First-principles data

Experimentally, ScS (Fm-3m) has a volume of 17.23 Å³/atom (diffraction). When NaCl-type ScS is calculated with DFT (LDA), the mean atomic volume is 17 Å³/atom.
We ran rigid-ion Morse (force field) on ilmenite-type ZnSnO3 (biaxially strained by +1.5% in the (0001) plane) and found that its mean atomic volume is 11 Å³/atom.
We ran PET-MAD-S 1.6+D3(BJ) (machine-learned potential) on PbSiP2 (R3m, rhombohedral) (biaxially strained by +0.8% in the (0001) plane) and found that its mean atomic volume is 27 Å³/atom.
When Hf3Zr2C4N (Cm) is calculated with PET-OMat-S (machine-learned potential), the mean atomic volume is 13 Å³/atom.
When PbHgTe2 (R-3m) (at 3 GPa) is calculated with DFT (r2SCAN), the mean atomic volume is 30 Å³/atom.
When ordered PbS0.25Se0.25Te0.5 (C2/m, monoclinic) is calculated with rev-vdW-DF2, the mean atomic volume is 32 Å³/atom.
When In3Ga2AlN6 (P3m1, trigonal) is calculated with GFN1-xTB (tight binding), the mean atomic volume is 15 Å³/atom.
We ran CHGNet 0.3.0 (machine-learned potential) on Ba2Ti2Co2As4O (I4/mmm, tetragonal) (biaxially strained by +2.4% in the (001) plane) and found that its mean atomic volume is 20 Å³/atom.
When ZrTi2Mo2N5 (C2/m, monoclinic) (biaxially strained by -3% in the (001) plane) is calculated with PET-OMat-S (machine-learned potential), the mean atomic volume is 10 Å³/atom.
When MgHfZr2 (Pmm2, orthorhombic) (under 2 GPa) is calculated with DFT-PBEsol, the mean atomic volume is 21 Å³/atom.
When CaHfO2F2 (R3m, rhombohedral) (uniaxial strain ε = -0.8% along [11-20]) is calculated with DFT-PBE, the mean atomic volume is 12 Å³/atom.
We ran PET-MAD-S 1.6 (machine-learned potential) on CaZrGe2Si2 (Imm2) and found that its mean atomic volume is 20 Å³/atom.
Experiment gives Sr2NiWO6 (I4/m) a volume of 12.22 Å³/atom (diffraction). We ran DFT-PBEsol on tetragonal Sr2NiWO6 and found that its mean atomic volume is 12 Å³/atom.
We ran MACE-MPA-0 (machine-learned potential) on SrMgCuBi2 (P3m1, trigonal) and found that its mean atomic volume is 30 Å³/atom.
We ran PET-OMAD-S (machine-learned potential) on ZrTiO4 (Cmmm) and found that its mean atomic volume is 11 Å³/atom.
Experimentally, ScCuO2 (R-3m) at ambient pressure has a volume of 12.75 Å³/atom (diffraction). When delafossite ScCuO2 (R-3m, rhombohedral) (under 3 GPa) is calculated with DFT-PBEsol, the mean atomic volume is 12 Å³/atom.
We ran DFT-PBEsol on Hf3C2 (P63/mmc) (at 3 GPa) and found that its mean atomic volume is 15 Å³/atom.
Experimentally, unstrained AlN (P63mc) has a volume of 10.43 Å³/atom (diffraction). When AlN (Fm-3m) (+0.8% biaxial strain in the (111) plane) is calculated with PBE+D2, the mean atomic volume is 8 Å³/atom.
As measured, Ta (Im-3m) has a volume of 18.01 Å³/atom (diffraction). We ran DFT-PBEsol on alpha-Ta and found that its mean atomic volume is 18 Å³/atom.
We ran DFT-PBE on AgCuAu2Sn2 (Immm, orthorhombic) (biaxially strained by +1% in the (010) plane) and found that its mean atomic volume is 20 Å³/atom.
We ran DFT-PBEsol on RuCu2Al3 (Fmm2, orthorhombic) and found that its mean atomic volume is 14 Å³/atom.
We ran DFT-PBE on Ag2CdSiSe4 (Aem2, orthorhombic) and found that its mean atomic volume is 27 Å³/atom.
We ran PET-OMat-S (machine-learned potential) on TiAl (P-6m2, hexagonal) (biaxially strained by +1% in the (0001) plane) and found that its mean atomic volume is 17 Å³/atom.
We ran PET-OMAD-S (machine-learned potential) on Y2Sc4AlN7 (Imm2) (+1% uniaxial strain along [100]) and found that its mean atomic volume is 12 Å³/atom.